Simulation summary

titanium molybdenum carbide (Ti₄MoC₅) (space group I4/m) | DFT-r2SCAN | volume: 10.1 Å3/atom
calcium uranium fluoride (CaUF₆) (space group P4₂/m) | r²SCAN+U | volume: 14.4 Å3/atom
Li₂ZnSn intermetallic (space group Fm-3m) | DFT-r2SCAN | volume: 16.7 Å3/atom [observed: volume = 18.38 Å³/atom (diffraction)]
potassium yttrium cobalt oxide (KYCo₂O₅) (space group P4/mmm) | r²SCAN+U | volume: 12.1 Å3/atom
CsFe(SeO₄)₂ (space group P-3m1) | r²SCAN+U | volume: 18.1 Å3/atom
manganese iron titanium oxide (Mn₃Fe₂Ti₃O₁₂) (space group P1) | r²SCAN+U | volume: 10.7 Å3/atom
MnIr₄Zn₂Sn intermetallic (space group P4/mmm) | DFT-r2SCAN | volume: 14.4 Å3/atom
cadmium manganese oxide (Cd₃Mn₂O₅) (space group C2/m) | r²SCAN+U | volume: 12.2 Å3/atom
AuIrF6 (space group P-1) | DFT-r2SCAN | volume: 14.2 Å3/atom
TlBaBiSnTe₅ (space group Cmc2₁) | r²SCAN+rVV10 | volume: 36.2 Å3/atom
hcp FeH (space group P63/mmc) | DFT-r2SCAN | volume: 6.8 Å3/atom
YbAu₂ intermetallic (space group I4/mmm) | DFT-r2SCAN | volume: 20.8 Å3/atom [observed: volume = 19.53 Å³/atom (diffraction)]
LiAsTeS (space group Pmc2₁) | r²SCAN+D4 | volume: 23.9 Å3/atom
AcNi₂Sn₂ intermetallic (space group P2₁/m) | DFT-r2SCAN | volume: 21.3 Å3/atom
lithium cobalt arsenide (LiCoAs) (space group P4/nmm) | DFT-r2SCAN | volume: 14.3 Å3/atom
beta-SrBr2 (space group Fm-3m) | r²SCAN+rVV10 | volume: 33.1 Å3/atom [observed: SrBr2 (P4/n): volume = 32.22 Å³/atom (diffraction)]